DFT results

* LiClO4 (lithium perchlorate) (space group Pnma): r2SCAN volume 11.8 Å³ per atom; vs lab value: volume = 12.05 Å³/atom (diffraction)
* Ba3Au2Ga2 (space group Immm): r2SCAN volume 31.7 Å³ per atom
* CoTiTeO6 (space group P-31c): r2SCAN+U volume 11.1 Å³ per atom
* Mg5PdAu4 (space group P4/mmm): r2SCAN volume 17.1 Å³ per atom
* Ca6PtAg3 (space group P2_1/m): r2SCAN volume 29.3 Å³ per atom
* YNi2As2 (space group P4/nmm): r2SCAN volume 15.9 Å³ per atom
* LiVHP2O7 (space group P-1): r2SCAN+U volume 10.5 Å³ per atom
* Ni2HfGe (space group P6_3/mmc): r2SCAN volume 14.0 Å³ per atom
* Y3RhPt2GaSn2 (space group Amm2): r2SCAN volume 20.7 Å³ per atom
* In7Se10 (space group R32): r2SCAN+rVV10 volume 29.5 Å³ per atom
* Cs3CuCl4 (space group Pmn2_1): r2SCAN+rVV10 volume 40.4 Å³ per atom
* K2PuTiTe4 (space group P2/m): r2SCAN+rVV10 volume 33.6 Å³ per atom
* Tb2MgPd2 (space group P4/mbm): r2SCAN volume 22.2 Å³ per atom; vs lab value: volume = 22.13 Å³/atom (diffraction)
* BaSn2Te3 (space group P-3m1): r2SCAN+rVV10 volume 35.6 Å³ per atom
* Fe2Co5Pt5 (space group C2/m): r2SCAN volume 13.2 Å³ per atom
* Ag2Hg7P8I6 (space group C2/m): r2SCAN+rVV10 volume 25.9 Å³ per atom; vs lab value: volume = 25.70 Å³/atom (173 K, diffraction)